First-principles data

With DFT (r2SCAN), we obtain for Ge1 O4 Si1 (P321, No. 150) (-1% biaxial strain in the (0001) plane) a volume of 16 Å³/atom.

Calculations on Na2PO8I (P3) with DFT-PBEsol yield a volume of 29 Å³/atom.

With DFT-PBE, we obtain for Ge1 O6 Si1 Sn1 (P1, No. 1) (-4.5% biaxial strain in the (001) plane) a volume of 14 Å³/atom.

Calculations on Ag1 Al1 Cu1 (P3m1, No. 156) (at 9 GPa) with DFT (r2SCAN) yield a volume of 14 Å³/atom.

Measurements on SnTe (Fm-3m) find a volume of 31.55 Å³/atom (diffraction). Calculations on rock-salt SnTe (Fm-3m) with DFT-PBEsol yield a volume of 31 Å³/atom.

Calculations on Ti2CS2 (I4/mmm) with optB88-vdW yield a volume of 18 Å³/atom.

Calculations on SiGe (Imm2) with DFT (r2SCAN) yield a volume of 21 Å³/atom.

As measured, unstrained GaP (F-43m) has a volume of 20.24 Å³/atom (diffraction). Calculations on wurtzite GaP (P63mc) (+1.5% biaxial strain in the (0001) plane) with r2SCAN+D3(BJ)-ATM yield a volume of 21 Å³/atom.

With DFT-PBE, we obtain for Hf1 Nb1 O4 (I41/a, No. 88) a volume of 11 Å³/atom.

With DFT-PBEsol, we obtain for Hf1 K2 O4 Pb1 (P-3m1, No. 164) a volume of 18 Å³/atom.

Calculations on CuRu2P2I2 (F-43m) (+0.5% uniaxial strain along [111]) with PET-MAD-S 1.6 (machine-learned potential) yield a volume of 22 Å³/atom.

With PET-MAD-S 1.6 (machine-learned potential), we obtain for Al1 Cu1 Pt2 (P4/mmm, No. 123) (-1% biaxial strain in the (100) plane) a volume of 14 Å³/atom.

Calculations on Co1 P1 W1 (Pnma, No. 62) with PW91 yield a volume of 12 Å³/atom.

Calculations on Br6 Cs2 Cu1 In1 (Fm-3m, No. 225) with AM05 yield a volume of 31 Å³/atom.

Calculations on Ni2 W3 (P4/mmm, No. 123) with vdW-DF-cx yield a volume of 14 Å³/atom.

With rev-vdW-DF2, we obtain for Bi2 Mn1 Se2 Te2 (R3m, No. 160) (-2% biaxial strain in the (0001) plane) a volume of 28 Å³/atom.

Experimentally, WSi2 (I4/mmm) has a volume of 13.48 Å³/atom (diffraction). Calculations on hexagonal WSi2 with SevenNet-0 (machine-learned potential) yield a volume of 14 Å³/atom.

Calculations on Ta1 W6 (C2/m, No. 12) (-3.6% biaxial strain in the (001) plane) with DFT-PBEsol yield a volume of 15 Å³/atom.

In the lab, YTaO4 (P2/c) shows a volume of 12.22 Å³/atom (diffraction). Calculations on M'-YTaO4 with SevenNet-l3i5 (machine-learned potential) yield a volume of 13 Å³/atom.

Calculations on Al4 Ga1 P5 (R3m, No. 160) with r2SCAN+D3(BJ) yield a volume of 20 Å³/atom.

Experimentally, unstrained H5 K3 Zn1 (I4/mcm) has a volume of 17.83 Å³/atom (diffraction). Calculations on H5 K3 Zn1 (I4/mcm, No. 140) (-1.5% biaxial strain in the (001) plane) with PET-MAD-S 1.6 (machine-learned potential) yield a volume of 17 Å³/atom.

With DFT-PBEsol, we obtain for Pd5PtGe3 (Amm2) (+1.5% biaxial strain in the (001) plane) a volume of 15 Å³/atom.

Calculations on Al2 N1 P1 (R3m, No. 160) (+2% biaxial strain in the (11-20) plane) with DFT-PBEsol yield a volume of 15 Å³/atom.

Calculations on Ti1 W3 (P2/m, No. 10) with DFT-PBE yield a volume of 16 Å³/atom.

With MACE-MPA-0 (machine-learned potential), we obtain for Ba2 Nb1 O6 Sc1 (Amm2, No. 38) a volume of 15 Å³/atom.

As measured, unstrained Cs1 Hg1 Se3 Y1 (Cmcm) has a volume of 30.65 Å³/atom (153 K, diffraction). With DFT (LDA), we obtain for Cs1 Hg1 Se3 Y1 (Cmcm, No. 63) (+2% biaxial strain in the (001) plane) a volume of 30 Å³/atom.

In experiments on unstrained Cl3 Sc1 (R-3), the volume is 26.11 Å³/atom (293 K, diffraction). With r2SCAN+rVV10, we obtain for Cl3 Sc1 (R-3, No. 148) (+1.5% biaxial strain in the (0001) plane) a volume of 26 Å³/atom.

With revPBE+U+D3(BJ)-ATM, we obtain for Mg3 O4 Zn1 (Cmmm, No. 65) a volume of 9 Å³/atom.

With PET-OMat-S (machine-learned potential), we obtain for Hf2 Mo1 N4 Nb1 (P3m1, No. 156) (-0.8% biaxial strain in the (0001) plane) a volume of 11 Å³/atom.

Calculations on Cs1 F6 Hf1 Tl1 (P3m1, No. 156) with DFT-PBEsol yield a volume of 18 Å³/atom.

With PET-OMat-S (machine-learned potential), we obtain for Al3 As1 P2 (Imm2, No. 44) (-2.25% uniaxial strain along [001]) a volume of 22 Å³/atom.

With DFT-PBE, we obtain for normal spinel MgGa2O4 (+1% biaxial strain in the (001) plane) a volume of 11 Å³/atom.